Within MGGAC, Ba3SrZn2P2Sb2 in Pm is found to have a harmonic mean of the directional hole effective masses of 0.284 m_e.
Within DFT-PBEsol, BeCdSeTe3Zn2 in Pm (under an applied pressure of 8 GPa) is found to have a V/N of 23.5 Å3/atom.
Within SevenNet-l3i5 (machine-learned potential), ordered Cs0.5Rb1.5S in P-4m2 (remark: without LO-TO splitting) is found to have an ω_max(Γ) of 159 1/cm.
Within DFT-PBEsol, Cd2Cl2F4InTl in I4mm (under an applied pressure of 1 GPa) is found to have a V/N of 20.3 Å3/atom.
Within DFT-r2SCAN, ordered ScZr0.5Ti0.5Au4 in I4/mmm is found to have a min. optical phonon freq. at Γ (imag. as negative) of 40.17 1/cm.
Sr2AgCu in R3m was studied in DFT-r2SCAN (remark: doubtful), where its mean carrier speed at the Fermi energy equals 4.871 10⁵ m/s, its c-axis unscreened plasma energy equals 3.972 eV and its out-of-plane (c-axis) ρλ product equals 21.03 10⁻¹⁶ Ω m².
Within WC, Si4Ti3 in I4/mmm is found to have a near-Fermi-level density of states (DOS, window half-width ≈ 0.2 eV) of 0.927 states/eV per atom.
L12 Pd3V (under biaxial strain of +1.6% in the (111) plane) was studied in DFT-HSE06 (remark: not the ground state), where its near-Fermi-level density of states (DOS, window half-width ≈ 0.2 eV) equals 0.392 states/eV per atom, its near-E_F spin polarization equals 10.32 %, its maximum site-projected spin moment equals 1.914 μB and its half-trace of the in-plane stress tensor (compression negative) equals 5.406 GPa.
Within DFT-PBEsol, AlIn2N5Y2 in R-3m is found to have a min. optical phonon freq. at Γ (imag. as negative) of 76.57 1/cm, an average high-frequency dielectric constant of 8.927, a long-wavelength refractive index n_∞ averaged over polarisation directions of 2.988 and an optical birefringence (extraordinary minus ordinary) of -0.057.
Within DFT-r2SCAN, Au3VSe4 in P-43m is found to have an enthalpy of formation of -0.28 eV atom⁻¹.
Within r2SCAN+D3(BJ)-ATM, AgK5O2Po in P4/mmm is found to have a static dielectric constant of 6.6.
Within DFT-PBEsol, Ca2O7V2 in C2/m is found to have a calculated smallest direct gap of 3.271 eV. In experiments on Ca2O7V2 (P-1), the band gap is 2.67 eV (powder, UV-visible absorption edge).
Within MACE-MPA-0 (machine-learned potential), Ti2HfSb in P4/mmm is found to have an enthalpy of formation of -0.33 eV atom⁻¹.
ordered Y2In0.5Al0.5 in P-6m2 was studied in DFT-HSE06, where its V/N equals 27.7 Å3/atom.
LiSb3Si2 in Imm2 was studied in DFT-r2SCAN, where its min. optical phonon freq. at Γ (imag. as negative) equals 19.50 1/cm.
Within PET-MAD-S 1.6 (machine-learned potential), ordered HgS0.5Se0.5 in P-4m2 (using the Cd2SSe cell parameters) is found to have a min. optical phonon freq. at Γ (imag. as negative) of 15.66 1/cm.
Within DFT-r2SCAN, Cd3N in P-6m2 is found to have a V/N of 17.9 Å3/atom.
Within DFT-r2SCAN, Ga2N4PbZn in Pmm2 is found to have a min. optical phonon freq. at Γ (imag. as negative) of 91.20 1/cm, a κ_l,avg (300 K) of 35.91 W m-1 K-1 and an isotopically pure lattice thermal conductivity κ_pure at room temperature, averaged over x, y and z of 39.00 W m-1 K-1.
As2CuGa3Se2 in P-4m2 was studied in DFT-PBEsol, where its min. optical phonon freq. at Γ (imag. as negative) equals 55.89 1/cm.
Within DFT-HSE06, AlN in Fm-3m (under an applied pressure of 20 GPa) is found to have a calculated energy band gap of 6.59 eV. In the lab, AlN (wurtzite, P63mc) at ambient pressure shows a band gap of 6.0 eV (300 K).
Within DFT-HSE06, Mg2Sn2Se3Te in Cm (on the lattice of Mg2Pb2Se3Te) is found to have a calculated energy band gap of 0.91 eV.
As2BeGe in I-42d was studied in PET-OMAD-S (machine-learned potential), where its V/N equals 19.6 Å3/atom.
Within DFT (LDA), GaNPSb in P3m1 (remark: without LO-TO splitting) is found to have an ω_max(Γ) of 559 1/cm.
Within SevenNet-l3i5 (machine-learned potential), MgZrNi2 in P4/mmm (remark: without LO-TO splitting) is found to have an ω_max(Γ) of 272 1/cm.
BrCsH2Sn in Cm was studied in DFT-r2SCAN, where its enthalpy of formation equals -0.59 eV atom⁻¹.
Within DFT (LDA), F6SnZn in P312 is found to have an enthalpy of formation of -2.53 eV atom⁻¹.
Within MACE-MPA-0 (machine-learned potential), Cu2LaPt3 in P6/mmm is found to have a V/N of 17.7 Å3/atom.
Within PET-MAD-S 1.6+D3(BJ) (machine-learned potential), Ag2FrRbTe2 in P-3m1 (under an applied pressure of 3 GPa) (remark: without LO-TO splitting) is found to have an ω_max(Γ) of 153 1/cm.
IrPt2 in I4/mmm was studied in PET-OMat-S (machine-learned potential), where its V/N equals 15.3 Å3/atom.
Within r2SCANh, AlReSn in I4mm is found to have a calculated energy band gap of 1.01 eV.
MgZnPb2As4 in I-4 was studied in DFT-HSE06, where its enthalpy of formation equals -0.17 eV atom⁻¹.
AsBiCaMgSr in Cmc2_1 was studied in vdW-DF3-opt2, where its V/N equals 29.8 Å3/atom.